crystal  symmetry  case  experiment  method  result
Tm2Ni7AlAs3  I-4m2  -  -  PBE  lattice parameter along the a axis 3.951 Å; unit-cell parameter c 24.58 Å
C54 TiSi2  Fddd  +2% uniaxial strain along [010]  TiSi2 (Fddd): a = 4.8, b = 8.268, c = 8.552 Å (diffraction, on the paper's own axes); unstrained TiSi2 (orthorhombic, Fddd): density = 3.9 g/cm³  PBEsol  lattice parameter along the a axis 4.760 Å; cell parameter along the b axis 8.356 Å; unit-cell parameter c 8.503 Å; density 4.087 g/cm3; avg. NN distance rNN 2.527 Å; shortest center-to-vertex distance in the Si coordination polyhedron 2.520 Å
NiSbTe4  P2/m, No. 10  under uniaxial strain of +1.6% in the [100] direction  -  PBE+D3(BJ)  lattice parameter along the a axis 5.343 Å; cell parameter along the b axis 3.979 Å; unit-cell parameter c 7.348 Å; density 7.350 g/cm3; avg. NN distance rNN 2.698 Å; shortest center-to-vertex distance in the Ni coordination polyhedron 2.625 Å
ZrTi2PtSi4  Pm, No. 6  (001)-plane biaxial strain: -1%  -  PBEsol  lattice parameter along the a axis 4.892 Å; cell parameter along the b axis 3.671 Å; unit-cell parameter c 6.850 Å; density 6.675 g/cm3; avg. NN distance rNN 2.463 Å; shortest center-to-vertex distance in the Pt coordination polyhedron 2.422 Å
TiNbCSn  P3m1, No. 156  under 0.5 GPa pressure  -  PBE  lattice parameter along the a axis 3.259 Å; unit-cell parameter c 7.901 Å; density 6.204 g/cm3; avg. NN distance rNN 2.207 Å; ⟨dNN⟩ (Ti site, 3-fold coordination) 1.983 Å
TiTaSi2  P-6m2  -  -  PBEsol  lattice parameter along the a axis 2.907 Å; unit-cell parameter c 8.261 Å; density 7.825 g/cm3; avg. NN distance rNN 2.647 Å; shortest center-to-vertex distance in the Ti coordination polyhedron 2.633 Å; maximum first-shell Ti–neighbour separation r_max 2.908 Å
Cr2Ru2Al3B2  P4/mmm, No. 123  -  -  PBE  lattice parameter along the a axis 8.481 Å; unit-cell parameter c 2.939 Å
GaAlN2  P3m1, No. 156  under uniaxial strain of -1% in the [0001] direction  -  PBEsol  lattice parameter along the a axis 3.153 Å; unit-cell parameter c 10.08 Å; density 4.772 g/cm3; avg. NN distance rNN 1.906 Å; shortest center-to-vertex distance in the Al coordination polyhedron 1.889 Å; maximum first-shell Al–neighbour separation r_max 1.907 Å
Ti2CoCu  P4/mmm, No. 123  -  -  PBEsol  lattice parameter along the a axis 2.922 Å; unit-cell parameter c 6.226 Å; density 6.816 g/cm3; avg. NN distance rNN 2.565 Å; shortest center-to-vertex distance in the Cu coordination polyhedron 2.634 Å; maximum first-shell Cu–neighbour separation r_max 3.113 Å
ScInGaN3  Imm2, No. 44  (001)-plane biaxial strain: -1.2%  -  PBEsol  lattice parameter along the a axis 3.337 Å; cell parameter along the b axis 3.348 Å; unit-cell parameter c 14.52 Å; density 5.559 g/cm3; avg. NN distance rNN 2.036 Å; shortest center-to-vertex distance in the Ga coordination polyhedron 1.978 Å
Si3H  P-3m1, No. 164  (0001)-plane biaxial strain: -2%  -  rev-vdW-DF2  lattice parameter along the a axis 3.776 Å; unit-cell parameter c 11.41 Å; density 2.010 g/cm3; avg. NN distance rNN 1.915 Å; shortest center-to-vertex distance in the Si coordination polyhedron 1.504 Å; maximum first-shell Si–neighbour separation r_max 2.367 Å
RuNi2Cu2  C2/m, No. 12  (100)-plane biaxial strain: +1.5%  -  PBEsol  lattice parameter along the a axis 7.979 Å; cell parameter along the b axis 3.600 Å; unit-cell parameter c 5.745 Å; density 9.900 g/cm3; avg. NN distance rNN 2.479 Å; shortest center-to-vertex distance in the Ni coordination polyhedron 2.492 Å
MgPbO2  -  atomically thin sheet  -  PBEsol  lattice parameter along the a axis 3.952 Å; avg. NN distance rNN 2.082 Å; vertical distance between the top and bottom atoms 1.546 Å; shortest center-to-vertex distance in the O coordination polyhedron 2.006 Å; maximum first-shell O–neighbour separation r_max 2.006 Å
Au3Ag2Sn  C2/m, No. 12  (001)-plane biaxial strain: -1.2%  -  PBEsol  lattice parameter along the a axis 8.887 Å; cell parameter along the b axis 4.815 Å; unit-cell parameter c 5.763 Å; density 14.51 g/cm3; avg. NN distance rNN 2.813 Å; shortest center-to-vertex distance in the Au coordination polyhedron 2.808 Å
Sn3SSe5  R3, No. 146  (0001)-plane biaxial strain: -1.5%  -  PBE+D3(BJ)  lattice parameter along the a axis 6.503 Å; unit-cell parameter c 18.22 Å; density 5.846 g/cm3; avg. NN distance rNN 2.656 Å; shortest center-to-vertex distance in the Sn coordination polyhedron 2.595 Å; maximum first-shell Sn–neighbour separation r_max 2.718 Å
Ca3SiSe  P3m1, No. 156  -  -  r2SCAN  lattice parameter along the a axis 4.695 Å; unit-cell parameter c 7.512 Å; density 2.631 g/cm3; avg. NN distance rNN 2.962 Å